| Formula | Symmetry | System | Method | Remark | Result | lab value |
|---|---|---|---|---|---|---|
| CoCu | R-3m | - | MACE-MPA-0 (machine-learned potential) | - | atomic volume 11 Å^3/atom | - |
| Sc3AlGaN5 | Imm2 | +1.5% biaxial strain in the (010) plane | GGA-PBE | - | distance from Ga to its farthest first-shell neighbor 2.213 Å; out-of-plane strain normal to (010) -1.085 % | - |
| SnGeSiN<sub>4</sub> | Cm | -0.5% isotropic strain within the (001) plane | GGA-PBEsol | - | calculated E<sub>g</sub> (direct) 1.119 eV | - |
| HfSi<sub>6</sub>C<sub>4</sub>Ge<sub>3</sub> | R3m | - | LDA | - | average DOS within approximately ±0.4 eV of the Fermi level 0.261 states/eV per atom | - |
| polar orthorhombic ZrO<sub>2</sub> | - | uniaxial strain ε = +2.25% along [001] | GGA-PBE | - | calculated band gap 3.8 eV | unstrained ZrO2 (phase not stated): band gap 5.8 eV |
| tetragonal rutile VO<sub>2</sub> | - | - | PET-OMAD-S (machine-learned potential) | - | atomic volume 9 Å^3/atom | volume 9.77 Å³/atom (diffraction) |
| CdMgSSe | P3m1 | -0.8% isotropic strain within the (10-10) plane | AM05 | - | energy relative to the unstrained structure 0.823 meV per atom; average in-plane normal stress (+ tensile, − compressive) -0.542 GPa | - |
| PdPtF<sub>8</sub> | C2 | - | GGA-PBEsol | doubtful: the k-points may have missed a band edge, or a crossing of bands | m<sub>e</sub>* 3.63 m₀ | - |
| W4Mo3 | Fmm2 | - | GGA-PBEsol | - | cell parameter a 3.145 Å; lattice parameter b 4.451 Å; lattice parameter c 31.14 Å; density 15.59 g/cm^3; ⟨d<sub>NN</sub>⟩ 2.720 Å; shortest Mo–X distance (X in the first shell) 2.713 Å | - |
| AgRbO | I4/mmm | (001) biaxial strain, ε<sub>∥</sub> = -1.5%, ε<sub>⊥</sub> = 0 | revPBE+D3(BJ) | - | calculated band gap 1.6 eV | - |
| ZrSi7C8 | P3m1 | - | r²SCAN | - | directionally averaged hole effective mass (harmonic mean) 0.874 m₀ | - |
| MnYNaO<sub>4</sub> | Pbcm | - | PBE+U | - | largest local spin magnetic moment μ<sub>spin</sub> 2.980 μB | - |